Computed values

Task: estimate the revPBE result for Sn3SSeTe in Imm2.
Answer: volume per atom 29.9 Å^3/atom

Q: What does vdW-DF give for monoclinic ZrNb in P21/m, #11?
A: The volume per atom is 21.1 Å^3/atom.

Q: What does r2SCAN meta-GGA give for orthorhombic In2Ga3Sb5 in Imm2, #44 (-1.2% uniaxial deformation along [100])?
A: The volume per atom is 31.1 Å^3/atom.

Experimentally, unstrained PbSe2O5 (P21/c) has a volume of 15.58 Å³/atom (295 K, diffraction).
Task: estimate the MACE-MPA-0 (machine-learned potential) result for monoclinic PbSe2O5 in P21/c, #14 (-1.5% uniaxial deformation along [010]).
Answer: volume per atom 17.6 Å^3/atom

Q: What does GGA-PBEsol give for orthorhombic InLiTe in Pnma, #62?
A: The volume per atom is 25.8 Å^3/atom.

Task: estimate the MACE-MPA-0 (machine-learned potential) result for In5P4Sb in I-4.
Answer: volume per atom 28.2 Å^3/atom

Task: estimate the PET-MAD-S 1.6 (machine-learned potential) result for SnSi2O6 in C2 (-1.5% uniaxial strain along [100]).
Answer: volume per atom 14.2 Å^3/atom

Q: What does GFN1-xTB (tight binding) give for Pb5STe4 in I4/mmm (at 3 GPa)?
A: The volume per atom is 27.8 Å^3/atom.

Q: What does DFT-LDA give for Hg6PSb in P-6m2 (remark: doubtful: it relaxed to a cell whose proportions differ from the given one's by over 8%)?
A: The volume per atom is 20.4 Å^3/atom.

Task: estimate the r2SCAN meta-GGA result for monoclinic W2Mo5 in C2/m, #12 (P = 7.5 GPa).
Answer: volume per atom 15.4 Å^3/atom

Q: What does r2SCAN+rVV10 give for PtNiSi2 in P4mm?
A: The volume per atom is 13.0 Å^3/atom.

Task: estimate the PET-MAD-S 1.6 (machine-learned potential) result for HfZrTi2Si8 in Amm2.
Answer: volume per atom 15.3 Å^3/atom

In the lab, GaN (P63mc) shows a volume of 11.52 Å³/atom (diffraction).
Task: estimate the PET-OMat-S+D3(BJ) (machine-learned potential) result for zincblende GaN in F-43m, #216.
Answer: volume per atom 11.5 Å^3/atom

Task: estimate the GGA-PBEsol result for InAlSe3 in C2/m (+3% uniaxial strain along [100]).
Answer: volume per atom 24.2 Å^3/atom

Task: estimate the MACE-MPA-0 (machine-learned potential) result for trigonal Ge5Si7 in P3m1, #156.
Answer: volume per atom 21.6 Å^3/atom

Task: estimate the MACE-MPA-0 (machine-learned potential) result for tetragonal La4MnFe3Si4 in P-4m2, #115 ((110) plane strained biaxially by +4.5%).
Answer: volume per atom 21.4 Å^3/atom

Q: What does PET-OMAD-S (machine-learned potential) give for Ga2AlN3 in P63mc?
A: The volume per atom is 11.1 Å^3/atom.

Q: What does PET-OMat-S (machine-learned potential) give for orthorhombic Al4P2AsSb in Pmm2, #25?
A: The volume per atom is 23.6 Å^3/atom.

Q: What does PBE+D3(BJ) give for monoclinic HfSSe in P21/m, #11?
A: The volume per atom is 23.0 Å^3/atom.

Q: What does GGA-PBE give for hexagonal Ti7V in P-6m2, #187?
A: The volume per atom is 16.9 Å^3/atom.

Task: estimate the GGA-PBEsol result for hexagonal NiCu in P-6m2, #187.
Answer: volume per atom 10.8 Å^3/atom

Q: What does PET-OMat-S (machine-learned potential) give for Mo6RuNi in Pm-3 (-3% uniaxial strain along [001])?
A: The volume per atom is 14.8 Å^3/atom.

Task: estimate the GGA-PBE result for orthorhombic ScTaO4 in Cmc21, #36.
Answer: volume per atom 13.1 Å^3/atom

Task: estimate the GGA-PBE result for monoclinic PbIn2O4 in Cc, #9.
Answer: volume per atom 19.5 Å^3/atom

Q: What does GGA-PBE give for monoclinic InAlO3 in C2/m, #12 (P = 2 GPa)?
A: The volume per atom is 12.0 Å^3/atom.

Q: What does r2SCAN+D4 give for trigonal SrCdZnAs2 in P3m1, #156 ((0001) plane strained biaxially by +3%)?
A: The volume per atom is 24.9 Å^3/atom.

Q: What does GGA-PBE give for PdAu in R-3m (+1.6% biaxial strain in the (0001) plane)?
A: The volume per atom is 17.0 Å^3/atom.

Task: estimate the PBE+U result for Sn5ZrMn4O15 in Cmm2.
Answer: volume per atom 13.8 Å^3/atom

Q: What does GGA-PBEsol give for Mn5FeSn2 in Amm2 (at 10 GPa)?
A: The volume per atom is 12.5 Å^3/atom.

Task: estimate the GGA-PBEsol result for MoAg in Cmmm (+1% uniaxial strain along [001]).
Answer: volume per atom 15.7 Å^3/atom

Task: estimate the GGA-PBEsol result for Ga2AlAs3 in Imm2 (-0.8% uniaxial strain along [010]).
Answer: volume per atom 22.9 Å^3/atom

When unstrained HfGeO4 (I41/a) is measured, the volume is 10.34 Å³/atom (diffraction).
Task: estimate the revTPSS result for tetragonal HfGeO4 in P-421m, #113 ((001) plane strained biaxially by +2.4%).
Answer: volume per atom 11.5 Å^3/atom